First-principles data

[r²SCAN] CmO(OH) (P2_1/m, no. 11): atomic volume = 12.3 A^3/atom
[r²SCAN] W2Ru3Ir3 (Pm): atomic volume = 14.2 A^3/atom
[r²SCAN] Sr2AlRuO6 (R-3m, no. 166): atomic volume = 12.0 A^3/atom
[r²SCAN] Mn3Fe (Pmmm): atomic volume = 13.2 A^3/atom
[r2SCAN+rVV10] VMoTeSe3 (P3m1, no. 156): atomic volume = 21.8 A^3/atom
[r²SCAN] Y5SbS4 (Immm): atomic volume = 22.9 A^3/atom
[r2SCAN+U] MnIrAsO6 (P-31c): atomic volume = 10.7 A^3/atom
[r2SCAN+rVV10] C6H7NO6S2 (P-1, no. 2): atomic volume = 10.3 A^3/atom; vs experiment: volume 10.71 Å³/atom (120 K, diffraction)
[r2SCAN+U] Ag2CuMgF6 (P21/c): atomic volume = 12.1 A^3/atom
[r²SCAN] Ta2V3W6 (C2/m, no. 12): atomic volume = 15.6 A^3/atom
[r²SCAN] CaAu2Zn2 (I4/mmm): atomic volume = 20.1 A^3/atom
[r²SCAN] Pd8In2Al (Immm, no. 71): atomic volume = 16.1 A^3/atom
[r²SCAN] Pd14SnTe (P4/mmm): atomic volume = 15.6 A^3/atom
[r²SCAN] Ni3Cu (Cmmm, no. 65): atomic volume = 10.7 A^3/atom
[r²SCAN] BaMgZn2Al2 (P-3m1, no. 164): atomic volume = 22.9 A^3/atom
[r2SCAN+rVV10] Na2PrErSe4 (P2/m, no. 10): atomic volume = 26.0 A^3/atom
[r²SCAN] ScNbFe2 (P4/mmm, no. 123): atomic volume = 14.9 A^3/atom
[r²SCAN] LaRu2Ga2 (I4/mmm): atomic volume = 19.0 A^3/atom
[r²SCAN] Y2Ni3Si2 (C2/m, no. 12): atomic volume = 16.1 A^3/atom
[r²SCAN] La2Ni3AlSi4 (P-4m2, no. 115): atomic volume = 16.7 A^3/atom
[r2SCAN+rVV10] Rb4MnAs2S8 (P-1, no. 2): atomic volume = 28.1 A^3/atom
[r²SCAN] Y2Ti4Al3N3 (C2/c): atomic volume = 14.8 A^3/atom
[r²SCAN] Gd3IrGa2AlGe2 (Amm2): atomic volume = 20.0 A^3/atom
[r²SCAN] YPt4Zn2Al (R-3m, no. 166): atomic volume = 16.5 A^3/atom